Computed values

* Ni2Al [P-3m1]: MEAM (force field) (remark: doubtful: this method may have relaxed the cell to another structure than the given one) average volume per atom 12 Å3/atom
* ordered Mg0.5Zn0.5Rh2O4 [F-43m]: MACE-MPA-0 (machine-learned potential) average volume per atom 12 Å3/atom
* ScGe2InTe5 [P3m1]: MACE-MPA-0 (machine-learned potential) (remark: doubtful: it includes the strain energy of another functional's geometry) ΔE_f -0.4 eV per atom
* InAlTe2 [R-3m], -2.4% uniaxial strain along [11-20]: GGA-PBE average volume per atom 29 Å3/atom
* ErMn10P2 [Immm]: GGA-PBE unit cell dimension a 4.644 Å, b-axis length 8.001 Å, lattice constant c 8.411 Å
* Ga4NPAs2 [P-42m], Imm2 order with 100% unlike pairs: GGA-PBEsol average volume per atom 19 Å3/atom
* Mo3Mn3IrPt [Pm]: GGA-PBEsol calculated band gap 0.0 eV
* Mg2CdPAs [P3m1]: PBE0@PBE (remark: doubtful: the k-points may have missed a band edge, or a crossing of bands) calculated band gap 1.8 eV
* ordered Cd0.5Zn0.5Al2O4 [F-43m], at a pressure of 20 GPa: HSE06@PBE calculated smallest valence-to-conduction band gap at the same k-point 5.542 eV
* BaCr3O7 [Pmmn]: PBE+U magnetization M 0.5 μ_B/atom
* In2BP2As [Imm2]: PET-OMAD-S (machine-learned potential) average volume per atom 21 Å3/atom
* ScBi2TiO6 [R3], -1.5% biaxial strain parallel to (0001): GGA-PBE average volume per atom 13 Å3/atom
* TaWTiN3 [P-62m]: GGA-PBE N(E) within ~0.4 eV of E_F 0.149 states/eV per atom
* CdMnS2 [P3m1]: GGA-PBEsol (remark: not the ground state) maximum site-projected spin moment 4.088 μB, total energy with respect to the Cm structure 13.90 meV per atom
* titanium dioxide (TiO2) [P4_2/nmc]: LDA lowest ω_opt(Γ) (< 0 if imaginary) -117.9 cm^-1, one-third of the trace of the high-frequency dielectric tensor 8.226, mean long-wavelength refractive index 2.868, n_e − n_o -0.438 [observed: TiO2 (anatase, I41/amd): refractive index 2.55 (visible); TiO2 (rutile, P42/mnm): electronic permittivity 7, size of the birefringence 0.287 (mean value)]
* zinc-blende Si0.5Ge0.5: optB88-vdW G_VRH 56.77 GPa, Young's modulus E in the Hill approximation 134.8 GPa, total energy with respect to the P-6m2 structure -1.34 meV per atom, Poisson's ratio (Voigt–Reuss–Hill average) 0.187, empirically predicted hardness H_V 8.572 GPa
* rock-salt zirconium nitride [Fm-3m], -0.8% strain applied along the [110] axis: rev-vdW-DF2 average volume per atom 12 Å3/atom [observed: unstrained ZrN (Fm-3m): volume 11.99 Å³/atom (diffraction)]
* Ba4Zr3SnO12 [P4/mmm]: vdW-DF-cx effective mass of electrons 0.58 m0
* ordered ZnS0.6Se0.4 [R3m]: SevenNet-l3i5 (machine-learned potential) average volume per atom 22 Å3/atom
* SiWO5 [I4mm]: SevenNet-l3i5 (machine-learned potential) lowest ω_opt(Γ) (< 0 if imaginary) -169.6 cm^-1
* lanthanum gallate (LaGaO3) [Imma], [001] axis strained by +1.5%, remaining dimensions unchanged: PBE+D3 effective mass of electrons 0.39 m0
* Ba2SnTiO6 [P4/mmm], at a pressure of 2 GPa: MS2 (remark: doubtful) effective mass of electrons 0.70 m0
* Hf2Si4C5 [R-3m]: rVV10 ΔE_f -0.2 eV per atom
* cinnabar-type HgSe [P3221], +0.75% biaxial strain in the (0001) plane: PET-MAD-S 1.6+D3(BJ) (machine-learned potential) strain energy per atom 0.317 meV per atom, average in-plane normal stress (+ tensile, − compressive) 0.245 GPa